Calculated properties

LDA gives Cs3TaNb2O9 in No. 65 (remark: doubtful: it includes the strain energy of another functional's geometry) a formation energy of -2.83 eV per atom.
MACE-MPA-0 (machine-learned potential) gives NaAuO in Cmme a formation energy of -0.82 eV per atom.
MACE-MPA-0 (machine-learned potential) predicts that AgSeVO5 in No. 57 (-1.5% (100) biaxial strain) has a volume of 14.8 Å³ per atom.
PBE predicts that W4Nb3 in C2/m (on the lattice of W4Mo3) has a density of states within about 0.2 eV of the Fermi level of 0.462 states/eV per atom.
PBEsol gives Pb2SbNbO6 in Amm2 (+1.6% biaxial strain in the (001) plane) a volume of 15.9 Å³ per atom.
Measurements on unstrained Ag (Fm-3m) find a volume of 16.87 Å³/atom (diffraction). PET-OMat-S (machine-learned potential) predicts that 3C-Ag ([001] axis strained uniaxially by +1%) has a volume of 17.9 Å³ per atom.
When unstrained SrF2 (fluorite, Fm-3m) is measured, the highest zone-centre phonon is 383 cm⁻¹ (300 K). PET-OMat-S (machine-learned potential) gives cubic SrF2 in Fm-3m (-2% biaxial strain in the (110) plane) (remark: without LO-TO splitting) a highest zone-center phonon frequency of 291 cm⁻¹.
HSE06@PBE gives a sheet of Cd2ZnCl6 (on the lattice of Mg2ZnCl6) a theoretical smallest direct gap of 5.408 eV.
PET-MAD-S 1.6 (machine-learned potential) predicts that In3GaP4 in No. 215 ([111] axis strained uniaxially by -1%) has an energy relative to the unstrained cell of 0.937 meV/atom and a uniaxial stress, positive in tension of -1.194 GPa.
PBEsol gives MgBeO2 in No. 156 (uniaxial strain ∥ [1-100]: +1.5%, transverse dimensions constant) (remark: without LO-TO splitting) a highest zone-center phonon frequency of 834 cm⁻¹.
PBEsol predicts that Zn3O2S in No. 44 has a theoretical smallest direct gap of 0.364 eV.
PBEsol predicts that PtSn4 in No. 68 (remark: doubtful) has a density of states within about 0.2 eV of the Fermi level of 0.345 states/eV per atom.